Compound & Symmetry & System & Method & Remark & Theoretical smallest direct gap [eV] & lab value \\
\hline
BeCd2S2Se & P3m1 & - & GW (G₀W₀@PBE) & - & 2.398 & - \\
lutetium aluminum oxide (LuAl$_{3}$O$_{6}$) & R3, rhombohedral & - & HSE06@PBE & - & 7.229 & - \\
8H-SiC & P6$_{3}$mc, hexagonal & biaxially strained by -1% in the (0001) plane & GFN1-xTB (tight binding) & - & 2.832 & unstrained SiC (3C, F-43m): smallest direct gap 6.0 eV (298 K) \\
rutile TiO$_{2}$ & - & - & HSE06 & - & 3.338 & smallest direct gap 3.2 eV (rutile) \\
indium gallium phosphide (InGa$_{2}$P$_{3}$) & P3m1, trigonal & - & GW (G₀W₀@LDA) & - & 1.355 & - \\
GaAl3N4 & P-43m & at 12 GPa & GW (G₀W₀@PBE) & - & 4.864 & Al0.75Ga0.25N (alloy, wurtzite, P63mc): band gap 5.25 eV (film, 300 K, deep-UV photoluminescence) \\
indium gallium aluminum arsenide (In$_{2}$Ga$_{2}$AlAs$_{5}$) & Cm, monoclinic & +1.5% uniaxial deformation along [001], cell otherwise fixed & r²SCAN & - & 0.558 & - \\
silver copper iodide (Ag$_{3}$CuI$_{4}$) & R$\bar{3}$m, rhombohedral & - & HSEsol & - & 1.503 & - \\
potassium yttrium zirconium oxide (KYZr$_{2}$O$_{6}$) & P4/mmm, tetragonal & fixed KLaZr$_{2}$O$_{6}$ cell & HSE06@PBE & - & 4.939 & - \\
4H-ZnS & - & - & RPBE & - & 2.427 & band gap 3.85 eV (4H) \\
cadmium zinc oxide (CdZnO$_{2}$) & P3m1, trigonal & under 5 GPa pressure & AM05 & doubtful: the gap is so narrow that the bands may be crossed or inverted & 0.068 & - \\
tungsten molybdenum sulfide (WMo$_{2}$S$_{6}$) & P3m1, trigonal & [11$\bar{2}$0] axis strained uniaxially by +2% & PBE0@PBE & - & 2.698 & - \\
Ge2ScSbTe5 & Cm & - & HSE06 & - & 0.640 & - \\
Hf$_{2}$SnGeO$_{8}$ & Cmmm, orthorhombic & - & SCAN & - & 2.539 & - \\
barium zirconium titanium oxide (Ba$_{2}$ZrTiO$_{6}$) & P4/mmm, tetragonal & [001] axis strained uniaxially by -1% & LDA & - & 1.994 & - \\
Al$_{4}$TeSe$_{2}$S & - & 2D sheet, biaxially strained in plane by +3% & LDA & - & 1.747 & - \\
SnBiSbTe$_{4}$ & - & 2D sheet, biaxially strained in plane by -1% & PBE & - & 0.829 & - \\
gallium indium phosphide (GaInP$_{2}$) & P3m1, trigonal & - & PW91 & - & 0.767 & Ga0.5In0.5P (alloy, F-43m): band gap 1.9 eV (298 K, direct, random alloy (disordered Ga/In)) \\
Ga$_{4}$AlPAs$_{4}$ & Cm, monoclinic & biaxially strained by +2.25% in the (001) plane & HSE06@PBE & - & 1.385 & - \\
Cs2AgSbCl6 double perovskite & Fm-3m & +1% biaxial strain in the (110) plane & r²SCAN & - & 2.622 & - \\
In$_{3}$P$_{2}$As & P3m1, trigonal & biaxially strained by -2% in the (0001) plane & PBE0 & - & 1.802 & - \\
Pt2SSe2Te & - & sheet & PBE & - & 0.750 & - \\
Cd$_{2}$ZnS$_{2}$Se & P3m1, trigonal & [11$\bar{2}$0] axis strained uniaxially by +2.4% & revPBE+D3 & - & 1.086 & - \\
indium gallium aluminum nitride (In$_{2}$GaAlN$_{4}$) & Cm, monoclinic & - & PBE0 & - & 2.324 & - \\
GeSi$_{2}$N$_{4}$ & P2$_{1}$/m, monoclinic & +1% biaxial strain parallel to (010), zero out-of-plane strain & HSE06@PBE & - & 5.109 & - \\
W$_{4}$SSe$_{7}$ & P3m1, trigonal & biaxially strained by +2% in the (0001) plane & PBE+D3(BJ) & - & 0.869 & - \\
GeSiO$_{4}$ & C2, monoclinic & - & HSE06@PBE & - & 6.300 & - \\
Zn$_{4}$S$_{3}$Se & P3m1, trigonal & biaxially strained by -2% in the (0001) plane & PBE0@PBE & - & 3.194 & - \\
InGaAlP3 & P3m1 & - & HSE06@PBE & - & 1.917 & - \\
InGa2AlAs4 & Cm & - & HSE03 & - & 0.853 & - \\
tin iron hydride (Sn$_{2}$FeH$_{6}$) & Fm$\bar{3}$m, cubic & - & revPBE & - & 0.184 & - \\
rutile GeO$_{2}$ & P4$_{2}$/mnm, tetragonal & - & HSE06@PBE & - & 3.763 & band gap 4.68 eV (rutile) \\